Simulation summary

When MnFe7 (I4/mmm) is calculated with MEAM (force field), the bulk modulus is 165 GPa.
We ran DFT-PBEsol on tetragonal Fe2PdB2 (P4/mbm, no. 127) (remark: without LO-TO splitting) and found that its ω_max(Γ) is 681 cm^-1.
We ran DFT (LDA) on MnCdGe2As4 (I-4) and found that its net spin moment is 0.61 μB per atom.
When monoclinic IrSnSe4 (P2/m, no. 10) (constrained to the IrSnS4 lattice) is calculated with r2SCAN+D3(BJ)-ATM, the density of electronic states g(E) within roughly 0.2 eV on either side of the Fermi level is 0.308 states/eV per atom.
We ran DFT-r2SCAN on Mo3Cd (Pm-3n) and found that its V/N is 16.3 Å³/atom.
Experimentally, MnB (Cmcm) has a = 3.01, b = 7.639, c = 2.942 Å (single crystal, single-crystal X-ray diffraction, on the paper's own axes). Experimentally, unstrained MnB (Pnma) has a density of 6.32 g/cm³ (X-ray). When MnB (Cmcm) (-1.6% biaxial strain in the (010) plane) is calculated with DFT-PBEsol, the cell length a is 2.866 angstrom, the length of lattice vector b is 7.609 angstrom, the c is 2.889 angstrom, the crystal density is 6.931 g cm⁻³, the average nearest-neighbor distance is 1.948 angstrom and the min. Mn–1NN distance is 2.110 angstrom.
We ran DFT-HSE06 on orthorhombic PbCd3SeTe3 (Pmm2, no. 25) and found that its cell length a is 4.710 angstrom, its length of lattice vector b is 9.253 angstrom, its c is 6.704 angstrom, its crystal density is 5.718 g cm⁻³ and its average nearest-neighbor distance is 2.796 angstrom.
When trigonal Zr4S4Se3Te (P3m1, no. 156) is calculated with mBEEF, the density of electronic states g(E) within roughly 0.4 eV on either side of the Fermi level is 0.226 states/eV per atom.
We ran DFT-HSE06 on cubic LiScPdNi (F-43m, no. 216) and found that its formation energy is -0.53 eV atom⁻¹.
When monoclinic C3Cl3BrN2S3 (P2_1/m, no. 11) is calculated with r2SCAN+D3(BJ)+SOC, the V/N is 21.4 Å³/atom.
When Ba3GeAlSn2 (Imm2) is calculated with PET-MAD-S 1.6 (machine-learned potential) (remark: without LO-TO splitting), the ω_max(Γ) is 324 cm^-1.
We ran OFR2 on tetragonal CrAg5P (P4/mmm, no. 123) (constrained to the CrPd5P lattice) and found that its density of electronic states g(E) within roughly 0.2 eV on either side of the Fermi level is 0.424 states/eV per atom, its spin polarisation in the vicinity of the Fermi level is 19.57 % and its highest spin moment of any atom is 3.858 Bohr magnetons.
When hexagonal Mo2TiN (P6_3/mmc, no. 194) is calculated with AM05 (remark: doubtful: it includes the strain energy of another functional's geometry), the formation energy is -0.19 eV atom⁻¹.
We ran PET-OMat-S+D3(BJ) (machine-learned potential) on triclinic C18H10Te4 (P-1, no. 2) and found that its min. optical phonon freq. at Γ (imag. as negative) is 32.87 cm^-1.
We ran DFT-r2SCAN on rhombohedral SrMgSn2O6 (R3, no. 146) and found that its V/N is 12.7 Å³/atom.
We ran DFT-HSE06 on monoclinic Zn8S6TeSe (Pm, no. 6) and found that its calculated minimum direct energy gap is 1.738 eV.
When In3PBi2 (P4/mmm) is calculated with DFT-r2SCAN, the cell length a is 3.555 angstrom, the c is 12.44 angstrom, the crystal density is 8.380 g cm⁻³ and the average nearest-neighbor distance is 3.159 angstrom.
When triclinic C5H4N2O3Se2 (P-1, no. 2) is calculated with r2SCAN+D3(BJ), the conduction-band effective mass is 2.48 m_e.
When monoclinic Sr2GeS3 (C2/c, no. 15) (constrained to the Sr2SnS3 lattice) is calculated with WC, the orientationally averaged effective hole mass (harmonic average) is 1.158 m_e.
When Mg2Cd3InCu2 (C222) (on the lattice of Mg2Cd3AgCu2) is calculated with DFT-r2SCAN (remark: doubtful), the density of electronic states g(E) within roughly 0.2 eV on either side of the Fermi level is 0.356 states/eV per atom.
When monoclinic Mg5MnS6 (C2/m, no. 12) is calculated with DFT (LDA), the net spin moment is 0.42 μB per atom.
When cubic BaAgAlH6 (F-43m, no. 216) is calculated with PET-MAD-S 1.6 (machine-learned potential) (remark: without LO-TO splitting), the ω_max(Γ) is 1469 cm^-1.
When monoclinic Ge6S3Se2Te (Cm, no. 8) ((001) in-plane biaxial strain of +2.4%) is calculated with DFT-HSE06, the calculated minimum direct energy gap is 0.472 eV.
When hexagonal NbIrSi (P-62m, no. 189) is calculated with MACE-MPA-0 (machine-learned potential), the Hill shear modulus is 106.3 GPa, the VRH-averaged elastic modulus E is 280.4 GPa, the stiffness matrix element C11 is 398.2 GPa, the stiffness matrix element C12 is 189.0 GPa, the stiffness matrix element C13 is 205.6 GPa and the stiffness matrix element C33 is 335.0 GPa.
When orthorhombic InGa4P4Sb (Imm2, no. 44) ((001) in-plane biaxial strain of +1%) is calculated with DFT-HSE06 (remark: doubtful: the cell may not be fully relaxed), the calculated minimum direct energy gap is 0.941 eV.
When trigonal PbMoF6 (P312, no. 149) (uniaxial strain ∥ [0001]: -1.5%) is calculated with CHGNet 0.3.0 (machine-learned potential), the elastic strain energy is 0.254 meV per atom and the σ (uniaxial, tension positive) is -0.303 GPa.
When orthorhombic TiGeO4 (Cmmm, no. 65) is calculated with DFT-PBEsol, the orientationally averaged effective hole mass (harmonic average) is 1.658 m_e.
When CuAg4Zn4 (I4/mmm) is calculated with DFT-r2SCAN, the V/N is 15.1 Å³/atom.
We ran SevenNet-l3i5 (machine-learned potential) on EuCuSBr (P4/nmm) and found that its formation energy is -1.15 eV atom⁻¹.
We ran DFT-r2SCAN on hexagonal TaNbPd6 (P-6m2, no. 187) ((11-20) in-plane biaxial strain of +2%) and found that its V/N is 15.7 Å³/atom.
We ran DFT-r2SCAN on orthorhombic In3As2Sb (Immm, no. 71) (ε_biax = +3% in the (001) plane, all other strains zero) and found that its average nearest-neighbor distance is 2.869 angstrom, its min. As–1NN distance is 2.814 angstrom and its first-shell As bond distance (max.) is 3.021 angstrom.
When hexagonal Nb2Fe3Co (P6_3/mmc, no. 194) (pressure: 8 GPa) is calculated with GAM, the net spin moment is 1.43 μB per atom.